Simulation summary

Crystal  Space group  System  Theory  Remark  Result  experiment
LiH₃NI  P2₁  V_H⁰ center (site 1 of 3), 24-atom simulation cell  PBEsol+SOC  doubtful: differences from other cells or methods may come from unequal k-meshes, smearings or other settings  highest spin magnetic moment among all atomic sites 0.578 μ_B  -
MgSc₄Ir₂Cu  R3̄m  Cu_Ir⁰ center, 32-atom simulation cell  HSE06  -  density of states within about 0.4 eV of the Fermi energy 0.525 states/eV per atom  -
FeZn₂  Cmcm  -  HISS  -  density of states within about 0.2 eV of the Fermi energy 0.263 states/eV per atom; DOS spin polarization near E_F -15.45 %; highest spin magnetic moment among all atomic sites 2.960 μ_B  -
VCo₂Ni(0001) surface  R3̄m  thickness t = 6.0 Å  PBEsol  doubtful  work function 5.18 eV  -
ordered MgAs₁.₇₅P₀.₂₅  P1  -  PBEsol  -  static ε_r 10.9  -
LaScCu₃Ni  P3m1  -  BEEF-vdW  -  mean atomic volume 18.3 A^3/atom  -
Mo3N2  R-3c  (10-11) surface, 4.2 Å film  HSE03  -  density of states within about 0.2 eV of the Fermi energy 0.412 states/eV per atom  -
BaCo₂N₂(101) surface  I4/mcm  thickness t = 10.0 Å  LDA  -  calculated band gap 0.00 eV  -
wurtzite InSb  P6₃mc  Te_In center, x_Te = 12.5%  PBEsol  -  calculated HOMO-LUMO energy gap ΔE_HL 0.000 eV  -
Y₃FeAg(010) surface  P2₁/m  thickness t = 3.8 Å  vdW-DF2  -  density of states within about 0.2 eV of the Fermi energy 0.808 states/eV per atom  -
FeIr4Al3  P4/mmm  neutral Fe vacancy, 32-atom cell, from the pure elements  MACE-MPA-0 (machine-learned potential)  -  formation energy 0.69 eV  -
ordered Sn₀.₅Ge₀.₅Se₂  P2₁/m  2D sheet, 2 layers thick  LDA  doubtful: the gap is so narrow that the bands may be crossed or inverted  calculated smallest valence-to-conduction band gap at the same k-point 0.236 eV  -
HfSnS₂Te₂  P3̄m1  Sn_Te⁰ center, 24-atom simulation cell  rVV10  -  average outward breathing displacement of the defect's nearest neighbours 0.017 Å; maximum host-atom displacement 0.245 Å  -
Pd₈AuSn₆  R3̄  -  PET-OMat-S (machine-learned potential)  without LO-TO splitting  highest Γ-point phonon frequency 181 1/cm  -
CoAuCuSn₃  P3̄m1  Fe_Cu center, 1 out of 6  PBEsol  doubtful  ΔE_sub 0.30 eV  -
SnO₂(001) surface  Fd3̄m  thickness t = 11.2 Å  SevenNet-l3i5 (machine-learned potential)  -  surface energy 0.82 J m⁻²  -
Zr₆Ni₂LiCu₃Al₆  P6̄  -  r2SCAN  -  ρ 5.751 g/cm³; mean nearest-neighbour (NN) spacing 2.566 Å; unit-cell edge length a 6.526 Å; c 8.018 Å; mean Cu–neighbor distance (9 nearest neighbors) 2.711 Å; mean Li–neighbor distance (9 nearest neighbors) 2.761 Å  -
Cd₂ZnHg₃S₅Te  P1  -  PET-OMat-S (machine-learned potential)  -  mean atomic volume 26.9 A^3/atom  -
InGa2AlP4  P3m1  (11-20) surface, 5.9 Å film  BLYP+D3(BJ)  doubtful: it includes the strain energy of another functional's geometry  surface energy 1.07 J m⁻²  -
Mg₄Ag₃Ge(112̄0) surface  R3̄m  thickness t = 11.6 Å  HSE12s  doubtful: it includes the strain energy of another functional's geometry  surface energy 0.73 J m⁻²  -
La4Ge2As  I-42d  Ga substituting for Ge, 1 in 8  PBEsol  -  density of states within about 0.4 eV of the Fermi energy 0.725 states/eV per atom  -
InCu₃O₂(010) surface  Cmce  thickness t = 11.0 Å  GAM  -  ionization energy 4.74 eV  -
Mg6S5Se  R3  -  PBEsol  -  mean atomic volume 23.1 A^3/atom  -
Ca₃VN₃(001) surface  Cmcm  thickness t = 5.0 Å  PBEsol  -  conduction band minimum below the vacuum level 2.05 eV  -
Ba2PoMnO6  Fm-3m  (110) surface, 11.6 Å film  r2SCAN  not the ground state  mean nearest-neighbour (NN) spacing 2.060 Å; height difference between the highest and lowest nuclei in the film 11.11 Å; shortest interatomic distance 1.711 Å  -
Ba₃In₂O₆  I4/mmm  Lu_Ba center (8-fold site), 1 out of 9  r2SCAN  -  calculated largest energy gap near the Fermi level 1.313 eV; calculated HOMO-LUMO energy gap ΔE_HL 0.000 eV  undoped Ba3In2O6 (tetragonal, I4/mmm): band gap = 2.8 eV (powder)
InAlGa2P3As  Pm  -  MS2  -  mean atomic volume 22.4 A^3/atom  -
Mn₆Ga₅Al(010) surface  Cmmm  thickness t = 17.1 Å  PET-OMat-S (machine-learned potential)  -  surface energy 1.33 J m⁻²  -
FeCo₄(0001) surface  P3̄m1  thickness t = 20.2 Å  PBEsol  -  mean nearest-neighbour (NN) spacing 2.423 Å; height difference between the highest and lowest nuclei in the film 18.04 Å; shortest interatomic distance 2.391 Å  -
InGa₄P₂Sb₃(112̄0) surface  R3m  thickness t = 8.4 Å  r2SCAN  -  mean nearest-neighbour (NN) spacing 2.480 Å; height difference between the highest and lowest nuclei in the film 7.181 Å; shortest interatomic distance 2.315 Å  -
MoRu₂Al(110) surface  P4/mmm  thickness t = 4.2 Å  r2SCAN+SOC  -  calculated band gap 0.00 eV  -
Ba7LaBi2Se4  P1  middle pair  HSE06  -  density of states within about 0.4 eV of the Fermi energy 0.580 states/eV per atom  -